Calculated properties

| compound | space group | case | theory | remark | result | experiment |
|---|---|---|---|---|---|---|
| Ta4Ir5P5 | I-4 | at 4 GPa | r²SCAN | doubtful | directionally averaged hole effective mass (harmonic mean) 2.329 m_0 | - |
| rhombohedral Pd₂CuSn₃ | R3̄c | - | rMS-RPBEl | - | density of states within about 0.4 eV of the Fermi energy 0.436 states/eV per atom | - |
| orthorhombic SnCa₂Ba | Cmcm | (001) plane strained biaxially by +1.6% | r2SCAN+D3(BJ)-ATM+SOC | - | computed E_gap 0.00 eV | - |
| monoclinic UCs₂O₂Cl₄ | C2/m | (001) plane strained biaxially by +0.75% | r2SCAN+D4 | without LO-TO splitting | highest optical phonon frequency at Γ 910 cm⁻¹ | unstrained UCs2O2Cl4 (C2/m): highest zone-centre phonon = 922 cm⁻¹ (infrared spectroscopy) |
| tetragonal In₂GaFe₅ | P4/mmm | pressurized to 5 GPa | GAM | - | density of states within about 0.4 eV of the Fermi energy 0.851 states/eV per atom; spin polarization ratio near the Fermi energy -65.66 %; maximum local spin moment 2.952 Bohr magnetons | - |
| monoclinic GaIn₅N₃As₃ | Cm | - | MACE-MPA-0 (machine-learned potential) | - | bulk modulus B 74 GPa | - |
| tetragonal Zn₃CdS₄ | I4̄2m | - | GGA-PBEsol | - | atomic volume 20.5 Å^3/atom | - |
| tetragonal Mo₅Ta₂ | I4/mmm | - | SevenNet-l3i5 (machine-learned potential) | - | Hill-averaged shear modulus GH 48.08 GPa; Young's modulus (Voigt–Reuss–Hill average) 135.5 GPa; second-order elastic constant C11 326.9 GPa; second-order elastic constant C12 212.2 GPa; second-order elastic constant C13 210.0 GPa; second-order elastic constant C33 312.3 GPa | - |